Simulation summary

Crystal	Space group	System	Theory	Remark	Result	experiment
tetragonal Tl₂ZnSiTe₄	#121	(100) slab, 8.3 Å slab	hybrid DFT (HSE06)	-	E_vac − E_VBM 5.84 eV	-
Ta2Pt	I4/mcm	-	DFT-PBEsol	-	mean atomic volume 17.3 Å³ per atom	-
orthorhombic Ag₃SeF₂	#71	(010) slab, 5.2 Å slab	HSE03+SOC	doubtful: it includes the strain energy of another functional's geometry	specific surface energy 0.20 J/m2	-
tetragonal SrRhNiSb₂	#129	(100) slab, 4.5 Å slab	hybrid DFT (HSE06)	-	theoretical VBM–CBM gap 0.00 eV	-
orthorhombic BiInO₃	#33	-	HSE06+BSE	-	reflectance R at λ = 589 nm 19.73 %; real part of the complex refractive index at 589 nm 2.598	-
trigonal CrSCl	#156	nanosheet, 2 layers thick	hybrid DFT (HSE06)	-	magnetization M 1.00 μB/atom	-
CrIr₂	-	(001) surface slab, thickness ≈ 8 Å, indexed as {0001} in the underlying hexagonal cell, Co substituted for the outermost Ir	DFT-PBEsol	doubtful	mean distance to the closest neighbouring atom 2.467 Å; out-of-plane distance between the outermost atoms 6.138 Å; nearest-neighbour distance from a substitution site to the rest of the slab 2.425 Å	-
monoclinic Sc₂Co₂Si	#12	-	DFT (r2SCAN)	-	a 6.333 Å; b-axis lattice constant 7.826 Å; lattice constant c 3.756 Å	-
orthorhombic ScIrAl₂	#63	-	DFT (r2SCAN)	-	mean atomic volume 17.2 Å³ per atom	-
orthorhombic MgCoAs	#62	(110) slab, 5.0 Å slab	r2SCAN+rVV10	-	theoretical VBM–CBM gap 0.00 eV	-
In₃Te₂	-	(11-20) surface slab, ~9 Å thick, outermost In replaced by Sc	DFT (r2SCAN)	-	E_vac − E_VBM 4.31 eV	-
rhombohedral Zn₆AgTi₇O₂₁	#146	distant dopant pair	r2SCAN+D3(BJ)	-	net magnetic moment of the simulation cell (spin only) 2 μB; maximum spin magnetic moment on a single atom 0.726 μB; E(pair) − E(isolated defects) -0.270 eV	-
EuPd₃	-	(111) surface slab, ~7 Å thick, outermost Eu replaced by La	DFT (r2SCAN)	-	magnetization M 0.56 μB/atom	-
trigonal Hg₃S₂Se	#156	(11-20) slab, 8.4 Å slab	DFT (LDA)	doubtful: the cells may differ in a second way, such as a distortion that only some of them made, so their differences needn't come from the stated change	electron affinity 5.06 eV	-
tetragonal MgGa₂Te₄	#121	-	optB86b-vdW	doubtful: it includes the strain energy of another functional's geometry	formation energy -0.44 eV/atom	-
orthorhombic ordered Mo₀.₅W₀.₅GeSi	#38	-	hybrid DFT (HSE06)	-	N(E) within ~0.4 eV of EF 0.086 states/eV per atom	-
La3BiIn4O12	Pm	-	SevenNet-0 (machine-learned potential)	-	B0 134 GPa	-
orthorhombic Ag₂H₂F₅	#71	-	r2SCAN+SOC	doubtful: it includes the strain energy of another functional's geometry	formation energy -1.40 eV/atom	-
CaSc4Pd5	-	(110) film, about 9 Å thick (on the ordered crystal's own axes)	mBEEF	-	workfunction 3.47 eV	-
Ga4N3As	Cm	(010) surface, 6.7 Å film	hybrid DFT (HSE06)	-	theoretical direct band gap 1.951 eV	-
triclinic HfZrTiPdNi₃As₄	#1	P at the As position (5-fold site), 1 of 12 replaced	hybrid DFT (HSE06)	-	theoretical occupied-unoccupied gap 0.000 eV	-
Ni3CuAl3	R3m	(11-20) surface, 5.3 Å film	DFT (LDA)	doubtful: it includes the strain energy of another functional's geometry	specific surface energy 1.91 J/m2	-
cubic ZrCo₂Al	#225	Ti at the Zr position, 1 of 8 replaced	DFT-PBEsol	-	a 5.967 Å; mean dopant–neighbour distance over the 8 closest atoms 2.515 Å; atomic volume change ΔΩ/Ω0 -1.401 %	-
tetragonal Pt₂AgZn₂	#127	(100) slab, 11.0 Å slab	HSEsol	-	N(E) within ~0.2 eV of EF 0.208 states/eV per atom	-
NbMo2	P-3m1	(10-10) surface, 15.5 Å film	DFT (LDA)	-	workfunction 3.73 eV	-
Ge2Sb4STe7	Cm	neutral Te vacancy (site 2 of 7), 42-atom cell, from the pure elements	r2SCAN+rVV10	doubtful: it includes the strain energy of another functional's geometry	formation enthalpy 1.54 eV	-
L12 TiPd3	Pm-3m	As substituting for Pd, 1 in 24	N12	-	substitutional energy 1.38 eV	-
MoO₃-II	-	-	N12-SX	-	theoretical largest energy gap near the Fermi level 3.472 eV; theoretical occupied-unoccupied gap 3.472 eV	MoO3 (orthorhombic alpha-MoO3, Pnma): band gap 3.2 eV
monoclinic AgGaSeSO₈	#8	-	DFT-PBEsol	doubtful: the cell is unstable against strain in DFT	G_Hill 20.77 GPa; Hill-averaged Young's modulus 53.97 GPa; VRH Poisson's ratio 0.299; longitudinal wave velocity of the polycrystalline aggregate 4.032 km/s; speed of sound (shear waves, polycrystal) 2.158 km/s; θD from elastic constants 305.8 K	-
trigonal CaYNi₂As₂	#164	-	DFT-PBEsol	-	formation energy -0.99 eV/atom	-
Hg2SO4	P2/c	neutral Hg vacancy, 28-atom cell	r2SCAN+D3(BJ)	-	largest displacement magnitude among host-lattice atoms 0.595 Å	-
L12 Pt3Sn	Pm-3m	Re substituting for Sn, 1 in 8	DFT (r2SCAN)	-	substitutional energy 2.40 eV	-